First-principles data

We ran PET-OMAD-S (machine-learned potential) on AlPd2Ta (P4/mmm) and found that its volume is 14.9 Å^3/atom. We ran r²SCAN on BiY4P2Se (P2/m) and found that its volume is 25.2 Å^3/atom. When L12 Pt3Mn (-1.6% biaxial strain parallel to (110)) is calculated with r²SCAN, the volume is 14.7 Å^3/atom. As measured, unstrained Pt3Mn (Pm-3m) has a volume of 14.83 Å³/atom (diffraction). We ran WC on InNi4Sc (F-43m) and found that its volume is 13.2 Å^3/atom. When Cu5Sc (F-43m) is calculated with r²SCAN, the volume is 13.2 Å^3/atom. When Pd2Cl5F3 (Cm) (-1.2% biaxial strain parallel to (001)) is calculated with PBEsol, the volume is 18.5 Å^3/atom. When BaZnGa (P4/nmm) is calculated with vdW-DF-C09, the volume is 25.8 Å^3/atom. We ran PBEsol on CaPdAlGe (R3m) and found that its volume is 20.4 Å^3/atom. We ran HSE06+D3(BJ) on 1T-HfTe2 and found that its volume is 28.1 Å^3/atom. When AlAuTi (P-62m) is calculated with PBEsol, the volume is 16.3 Å^3/atom. We ran PET-OMat-S (machine-learned potential) on ordered ZrTe0.75Se0.25 (C2) and found that its volume is 23.3 Å^3/atom. We ran r2SCAN+D3(BJ)-ATM on Ta2Ba2O7 (Imma) and found that its volume is 14.7 Å^3/atom. When NbHf2TiC2 (Pm) is calculated with r2SCAN+rVV10, the volume is 14.9 Å^3/atom. We ran r2SCAN+D3(BJ)-ATM on K2NaTa3O9 (P-3m1) and found that its volume is 12.5 Å^3/atom. We ran HSE06 on Cs2TiBr5I (I4mm) (-0.5% biaxial strain in the (110) plane) and found that its volume is 38.1 Å^3/atom. When Zn5CuNi2 (I4/mmm) is calculated with MACE-MPA-0 (machine-learned potential), the volume is 12.8 Å^3/atom. We ran PET-OMAD-S (machine-learned potential) on Al3PAsSb (P3m1) and found that its volume is 23.9 Å^3/atom. We ran PBEsol on MgTe (P42/mnm) (under 4 GPa pressure) and found that its volume is 24.1 Å^3/atom. Experiment gives MgTe (P63mc) at ambient pressure a volume of 33.00 Å³/atom (diffraction). When Ga2BNSb2 (Imm2) is calculated with r²SCAN, the volume is 18.4 Å^3/atom. We ran r2SCAN-L on Hf4CN3 (P-3m1) and found that its volume is 11.8 Å^3/atom. We ran PET-OMat-S (machine-learned potential) on AlSc2La2N5 (R3m) and found that its volume is 13.5 Å^3/atom. When CuPd5 (P4/mmm) is calculated with MACE-MPA-0 (machine-learned potential), the volume is 15.0 Å^3/atom. When ordered HgS0.5Se0.5 (Pmc21) is calculated with PET-OMat-S+D3(BJ) (machine-learned potential), the volume is 27.7 Å^3/atom. When AlNi2Pt (I-4m2) is calculated with rMS-RPBEl, the volume is 12.4 Å^3/atom. When ordered Cd0.25Zn0.75O (R3m) is calculated with HSE06, the volume is 12.9 Å^3/atom. When AlGa3SeS5 (Cm) is calculated with r²SCAN, the volume is 22.4 Å^3/atom. We ran r2SCAN+D3(BJ)-ATM on Ag4CaP2 (Cmmm) (+1.6% biaxial strain parallel to (001)) and found that its volume is 18.4 Å^3/atom. When AgCs2Cl (R3m) is calculated with MACE-MPA-0 (machine-learned potential), the volume is 50.0 Å^3/atom. When ZrHfO (P3m1) is calculated with r2SCAN+D3(BJ), the volume is 15.5 Å^3/atom. When Ba2HgAsSb (P21/m) is calculated with HSE06, the volume is 37.2 Å^3/atom. When ZnCdMg2O4 (I-42m) (+0.8% biaxial strain parallel to (001)) is calculated with AM05, the volume is 13.1 Å^3/atom. We ran OFR2 on SrSbAsO6 (P312) and found that its volume is 13.5 Å^3/atom.